Within r²SCAN, orthorhombic BiMg<sub>2</sub>O<sub>2</sub>(PO<sub>4</sub>) [Cmcm] is found to have a K<sub>0</sub> of 97 GPa.

Within r2SCAN+rVV10, monoclinic tantalum tungsten selenide Ta<sub>3</sub>WSe<sub>8</sub> [Cm] is found to have a K<sub>0</sub> of 49 GPa.

Within r²SCAN, monoclinic ScCo<sub>3</sub>Zn<sub>9</sub> intermetallic [C2/m] is found to have a K<sub>0</sub> of 112 GPa.

Within r²SCAN, LuAP perovskite is found to have a K<sub>0</sub> of 221 GPa.

tetragonal Y<sub>2</sub>ScPt<sub>4</sub>Ga<sub>3</sub> intermetallic [P-4m2] was studied in r²SCAN, where its K<sub>0</sub> equals 134 GPa.

Within r²SCAN, monoclinic Zr<sub>6</sub>Ga<sub>3</sub>C<sub>2</sub>N [C2/m] is found to have a K<sub>0</sub> of 139 GPa.

Experiment gives FeS2 (Pa-3) a bulk modulus of 147.4 GPa (pyrite). pyrite iron disulfide [Pa-3] was studied in r²SCAN, where its K<sub>0</sub> equals 155 GPa.

Within r²SCAN, cubic PuAl<sub>2</sub> intermetallic [Fd-3m] is found to have a K<sub>0</sub> of 78 GPa.

monoclinic calcium yttrium molybdenum oxide Ca<sub>2</sub>YMoO<sub>6</sub> [P2<sub>1</sub>/c] was studied in r2SCAN+U, where its K<sub>0</sub> equals 150 GPa.

Within r²SCAN, tetragonal Mg<sub>14</sub>InSn intermetallic [P4/mmm] is found to have a K<sub>0</sub> of 43 GPa.

Within r2SCAN+rVV10, monoclinic sodium tantalum chloride [P2<sub>1</sub>/c] is found to have a K<sub>0</sub> of 14 GPa.

Within r²SCAN, monoclinic strontium aluminum niobium oxide SrAlNbO<sub>5</sub> [C2/c] is found to have a K<sub>0</sub> of 125 GPa.

triclinic AuSiF<sub>6</sub> [P-1] was studied in r²SCAN, where its K<sub>0</sub> equals 30 GPa.

Nb6PtIn [Pm-3] was studied in r²SCAN, where its K<sub>0</sub> equals 187 GPa.

tetragonal lanthanum rhodium iridium boride LaRhIr<sub>2</sub>B [P4/mmm] was studied in r²SCAN, where its K<sub>0</sub> equals 199 GPa.

monoclinic Ba<sub>2</sub>Sr<sub>3</sub>Ca<sub>2</sub> intermetallic [C2/m] was studied in r²SCAN, where its K<sub>0</sub> equals 12 GPa.

monoclinic Mg<sub>3</sub>Ni<sub>4</sub>Ga<sub>2</sub> intermetallic [C2/m] was studied in r²SCAN, where its K<sub>0</sub> equals 85 GPa.

CsTa3O6(SeO3)2 [P-3m1] was studied in r²SCAN, where its K<sub>0</sub> equals 56 GPa.

Within r2SCAN+rVV10, monoclinic barium lanthanum iodide BaLaI<sub>4</sub> [C2/c] is found to have a K<sub>0</sub> of 25 GPa.

When TeO2 (P43212) is measured, the bulk modulus is 48.7 GPa (single crystal, resonant ultrasound down to 10 K). monoclinic tellurium dioxide [C2] was studied in r²SCAN, where its K<sub>0</sub> equals 29 GPa.

Within r²SCAN, hexagonal Ga<sub>6</sub>(BO<sub>3</sub>)<sub>5</sub>F<sub>3</sub> [P6<sub>3</sub>/m] is found to have a K<sub>0</sub> of 152 GPa.

orthorhombic bismuth nickel oxide Bi<sub>2</sub>NiO<sub>6</sub> [Pnnm] was studied in r2SCAN+U, where its K<sub>0</sub> equals 107 GPa.

Within r²SCAN, monoclinic Ca<sub>2</sub>Ti<sub>6</sub>O<sub>11</sub>N<sub>2</sub> [Cm] is found to have a K<sub>0</sub> of 135 GPa.

trigonal Sr<sub>6</sub>PtCu intermetallic [P-31c] was studied in r²SCAN, where its K<sub>0</sub> equals 18 GPa.

monoclinic SrBi<sub>2</sub> intermetallic [P2<sub>1</sub>/m] was studied in r2SCAN+rVV10, where its K<sub>0</sub> equals 32 GPa.

monoclinic hafnium zirconium sulfide HfZrS<sub>4</sub> [C2/m] was studied in r2SCAN+rVV10, where its K<sub>0</sub> equals 37 GPa.

orthorhombic Y<sub>3</sub>Ni<sub>3</sub>Al intermetallic [Cmcm] was studied in r²SCAN, where its K<sub>0</sub> equals 90 GPa.

rhombohedral Ba<sub>6</sub>AgAu intermetallic [R-3] was studied in r²SCAN, where its K<sub>0</sub> equals 12 GPa.

Within r²SCAN, monoclinic cerium rhodium silicide Ce<sub>4</sub>Rh<sub>4</sub>Si<sub>3</sub> [C2/c] is found to have a K<sub>0</sub> of 88 GPa.

In the lab, ZnSe (zincblende, F-43m) shows a bulk modulus of 64.7 GPa (low-temperature limit). tetragonal zinc selenide [P4<sub>2</sub>/mnm] was studied in r²SCAN, where its K<sub>0</sub> equals 58 GPa.

Li2CeP2 [P-3m1] was studied in r²SCAN, where its K<sub>0</sub> equals 58 GPa.

triclinic Ca<sub>2</sub>MgFe(CO<sub>3</sub>)<sub>4</sub> [P-1] was studied in r2SCAN+U, where its K<sub>0</sub> equals 100 GPa.